First-principles data

alpha-MoO3 (No. 62), Fe_Mo, 25% Fe / HSE06 hybrid DFT (remark: doubtful) / calculated maximum bandgap in the neighbourhood of the Fermi energy: 0.800 eV; vs measured: undoped MoO3 (orthorhombic layered, Pnma): band gap = 3.0 eV
Co6PtNi2Al3 (P-1) / r2SCAN meta-GGA / average DOS within approximately ±0.4 eV of the Fermi level: 0.796 states/eV per atom / spin polarisation in the vicinity of the Fermi level: -60.06 % / largest local spin magnetic moment μ_spin: 1.898 μB
NaFeS2O8 (No. 12), neutral H_i, 36-atom cell / r2SCAN meta-GGA (remark: not the ground state) / net magnetic moment of the simulation cell (spin only): 14 μB / largest local spin magnetic moment μ_spin: 3.943 μB
Sr2Pd4CuSn3 (No. 115), Pt_Pd (site 1 of 3), 1 in 16 / GGA-PBEsol / average DOS within approximately ±0.4 eV of the Fermi level: 0.517 states/eV per atom